Computed values

AlGa2Sb3 (Imm2)
functional: DFT (PBEsol)
CBM effective mass: 0.03 m_e

IrNbRu2 (Fm-3m)
functional: DFT (PBE)
average volume per atom: 15.2 Å3/atom

Hf2VC3 (I4/mmm)
functional: PET-OMat-S (machine-learned potential)
minimum optical phonon frequency ω_min at the Γ point (imaginary modes negative): 134.4 1/cm

C6Si5Sn (C2)
functional: r2SCAN meta-GGA
minimum first-shell coordination distance d_min of Sn: 2.112 Å
distance from Sn to its farthest first-shell neighbor: 2.129 Å

CuAu-ordered GaInP2 (P-4m2)
functional: DFT (PBE)
CBM effective mass: 0.06 m_e
experiment: GaInP2 (alloy, F-43m): electron mass 0.092 m_e (film, optically detected cyclotron resonance)

Al6GaN7 (R3m), +3% biaxial strain in the (0001) plane
functional: DFT (PBEsol)
a-axis length: 3.201 Å
cell length c: 52.69 Å
calculated density: 3.513 g/cc
average nearest-neighbor distance: 1.907 Å
minimum first-shell coordination distance d_min of Ga: 1.960 Å
distance from Ga to its farthest first-shell neighbor: 1.962 Å

half-Heusler MnPtSn (F-43m)
functional: r2SCAN meta-GGA
minimum optical phonon frequency ω_min at the Γ point (imaginary modes negative): 158.1 1/cm

CuPt-ordered AlInP2, -4.5% biaxial strain in the (0001) plane, other dimensions held
functional: DFT (PBE)
low-frequency dielectric constant: 11.3

Ag2Li (P2/m), +1.5% uniaxial strain along [010]
functional: DFT-LDA
distance from Li to its farthest first-shell neighbor: 3.176 Å
avg. transverse strain ε_T: -0.768 %

C5GeSi4 (Cm), +3% uniaxial strain along [010]
functional: DFT (PBE)
ΔE vs. the undeformed cell: 12.24 meV/atom
uniaxial normal stress (compression negative): 11.95 GPa

Al4AsP3 (P-43m)
functional: DFT (PBE)
Poisson's ratio from the Hill-averaged bulk and shear moduli: 0.259
empirical Vickers hardness estimate: 6.826 GPa
polycrystalline P-wave velocity: 7.223 km s⁻¹
S-wave velocity of the polycrystalline material: 4.120 km s⁻¹
Debye temperature Θ_D from the average sound velocity: 490.3 K

Au2NiO4Sc (P-3m1)
functional: DFT (PBE)
remark: not the ground state
average volume per atom: 13.0 Å3/atom